First-principles data

Zn$_{2}$SrCl$_{2}$F$_{4}$ in #8 by PBEsol => mean atomic volume 17 A^3/atom
TlNa$_{2}$PSe$_{4}$ in #121 by HSE06 => mean atomic volume 29 A^3/atom
GeGaSbSe in #156 by r2SCAN+D3(BJ) => mean atomic volume 27 A^3/atom
Zn$_{3}$Se$_{2}$Te in #156 by PBEsol+U+D4 => mean atomic volume 24 A^3/atom
Mo2RhPt in Pmmm by LDA => mean atomic volume 14 A^3/atom
Li3LaBi2 in P-3m1 by LAK => mean atomic volume 26 A^3/atom; vs experiment: volume 24.06 Å³/atom (200 K, diffraction)
Ni$_{2}$Au in #139 by PBEsol => mean atomic volume 13 A^3/atom
InTl$_{2}$Cs$_{3}$O$_{6}$ in #12 by r2SCAN+D4 => mean atomic volume 18 A^3/atom
barium tritelluride in #113 by PBEsol+SOC => mean atomic volume 33 A^3/atom
CoLa$_{2}$Ge in #160 by PET-OMat-S (machine-learned potential) => mean atomic volume 29 A^3/atom
CaSrSb$_{4}$ in #2, (001) plane strained biaxially by -0.5% by HSE06 => mean atomic volume 31 A^3/atom
MoZrTa$_{2}$P$_{4}$ in #156 by vdW-DF3-opt1 => mean atomic volume 16 A^3/atom
CuHg2ScSe4 in I-4, No. 82 by ωB97X => mean atomic volume 27 A^3/atom
V$_{5}$NbHf$_{2}$S$_{12}$ in #1 by MACE-MPA-0 (machine-learned potential) => mean atomic volume 20 A^3/atom
Cd$_{3}$SSe$_{2}$ in #157 by r2SCAN0 => mean atomic volume 27 A^3/atom
CrYF$_{6}$ in #148 by PBEsol (remark: doubtful: two programs disagree under PBEsol) => mean atomic volume 17 A^3/atom